Simulation summary

compound	space group	system	theory	remark	result	experimental value
CGeSiSn	Pmc2_1, orthorhombic	Si-site P, 1 in 8	r2SCAN	-	unit-cell edge length a 3.753 Å; length of lattice vector b 6.540 Å; unit cell dimension c 5.928 Å; average nearest-neighbor distance at the 2-coordinate dopant site 1.853 Å; volumetric strain based on volume per atom 0.293 %	-
kesterite copper zinc tin selenide	I-4, tetragonal	Cu-site vanadium (site 1 of 2), 1 in 8	r2SCAN	-	unit-cell edge length a 5.752 Å; unit cell dimension c 11.40 Å; average nearest-neighbor distance at the 4-coordinate dopant site 2.486 Å; volumetric strain based on volume per atom 1.997 %	-
Fe4Ge2Sc3Si2	Immm, orthorhombic	-	r2SCAN	not the ground state	unit-cell edge length a 3.926 Å; length of lattice vector b 6.678 Å; unit cell dimension c 12.82 Å	-
YPt6Ga	P4/mmm	Sn substituting for Ga, 1 in 4	r2SCAN	-	unit-cell edge length a 4.048 Å; unit cell dimension c 7.937 Å; average nearest-neighbor distance at the 12-coordinate dopant site 2.831 Å; volumetric strain based on volume per atom 1.061 %	-
IrGaS	Pmn21	-	r2SCAN	-	unit-cell edge length a 2.924 Å; length of lattice vector b 5.437 Å; unit cell dimension c 6.151 Å	-
Co9Si2Y	I4_1/amd, tetragonal	-	PBEsol	-	unit-cell edge length a 9.521 Å; unit cell dimension c 6.189 Å	-
CaF2-type platinum dialuminide	-	-	r2SCAN	-	unit-cell edge length a 5.904 Å; D_calc 8.037 g cm⁻³; nearest-neighbor distance averaged over all atoms 2.557 Å; shortest interatomic distance d_min 2.557 Å	a = 5.922 Å (cubic), density = 7.963 g/cm³ (X-ray)
theta-Al2Cu	-	Al-site Na, 25% Na	r2SCAN	-	unit-cell edge length a 6.114 Å; unit cell dimension c 5.085 Å; average nearest-neighbor distance at the 15-coordinate dopant site 3.036 Å; volumetric strain based on volume per atom 9.729 %	-
Bi2InTi5	I4/mcm, tetragonal	-	r2SCAN	-	unit-cell edge length a 10.71 Å; unit cell dimension c 5.433 Å; D_calc 8.229 g cm⁻³; nearest-neighbor distance averaged over all atoms 2.799 Å; shortest interatomic distance d_min 2.716 Å	-
CuMgY	C2/m, monoclinic	Mg-site Sn, 1 in 12	r2SCAN	-	unit-cell edge length a 10.34 Å; length of lattice vector b 3.992 Å; unit cell dimension c 7.508 Å; average nearest-neighbor distance at the 11-coordinate dopant site 3.146 Å; volumetric strain based on volume per atom -0.363 %	-
K2O3Pb2	I2_13, cubic	-	r2SCAN	-	unit-cell edge length a 8.448 Å	a = 8.419 Å (diffraction)
Cu2Sn	P4/nmm, tetragonal	-	r2SCAN	-	unit-cell edge length a 3.904 Å; unit cell dimension c 6.177 Å	-
dimagnesium silicate	Fddd, orthorhombic	Si-site In, 1 in 4	r2SCAN	-	unit-cell edge length a 5.973 Å; length of lattice vector b 9.583 Å; unit cell dimension c 10.76 Å; average nearest-neighbor distance at the 4-coordinate dopant site 2.009 Å; volumetric strain based on volume per atom 5.618 %	-
Mo3VS3Te5	P1	-	r²SCAN+rVV10	-	unit-cell edge length a 3.402 Å; length of lattice vector b 5.902 Å; unit cell dimension c 13.84 Å	-
CuAl2-type AgIn2	-	-	PBEsol	-	unit-cell edge length a 6.827 Å; unit cell dimension c 5.600 Å	a = 6.881, c = 5.62 Å (diffraction)
Nb2Mo2CN3	P2/m	O substituting for N (site 2 of 3), 1 in 12	r2SCAN	-	unit-cell edge length a 5.108 Å; length of lattice vector b 2.947 Å; unit cell dimension c 5.530 Å; average nearest-neighbor distance at the 6-coordinate dopant site 2.239 Å; volumetric strain based on volume per atom 0.333 %	-
Cd4Mg2SeTe5	Pmm2, orthorhombic	Mg-site Cu (site 2 of 2), 1 in 4	r2SCAN	-	unit-cell edge length a 4.519 Å; length of lattice vector b 4.517 Å; unit cell dimension c 19.31 Å; average nearest-neighbor distance at the 4-coordinate dopant site 2.589 Å; volumetric strain based on volume per atom -2.310 %	-
Mn2NRuZn	P4/mmm, tetragonal	-	r2SCAN	-	unit-cell edge length a 3.892 Å; unit cell dimension c 4.046 Å	-
CGe6Si5	Pm, monoclinic	Si-site P (site 2 of 5), 1 in 10	r2SCAN	-	unit-cell edge length a 6.603 Å; length of lattice vector b 3.832 Å; unit cell dimension c 9.281 Å; average nearest-neighbor distance at the 4-coordinate dopant site 2.376 Å; volumetric strain based on volume per atom -0.438 %	-
beta-niobium hemicarbide	-	-	r2SCAN	-	unit-cell edge length a 5.431 Å; unit cell dimension c 4.948 Å	a = 5.417, c = 4.972 Å (hexagonal)
AlNbV2	Fm-3m, cubic	Nb-site Mo, 1 in 8	PBEsol	-	unit-cell edge length a 6.169 Å; average nearest-neighbor distance at the 8-coordinate dopant site 2.629 Å; volumetric strain based on volume per atom -0.832 %	-
AgCuGa	P-6m2, hexagonal	-	r2SCAN	-	unit-cell edge length a 4.285 Å; unit cell dimension c 2.798 Å	-
Co3CrTa2	R-3m, rhombohedral	Co-site Fe, 1 in 12	r2SCAN	-	unit-cell edge length a 4.812 Å; unit cell dimension c 11.35 Å; average nearest-neighbor distance at the 6-coordinate dopant site 2.378 Å; volumetric strain based on volume per atom 0.038 %	-
CHf6N2	P-31m, trigonal	-	r2SCAN	-	unit-cell edge length a 5.610 Å; unit cell dimension c 5.211 Å; D_calc 12.99 g cm⁻³; nearest-neighbor distance averaged over all atoms 2.261 Å; shortest interatomic distance d_min 2.260 Å	-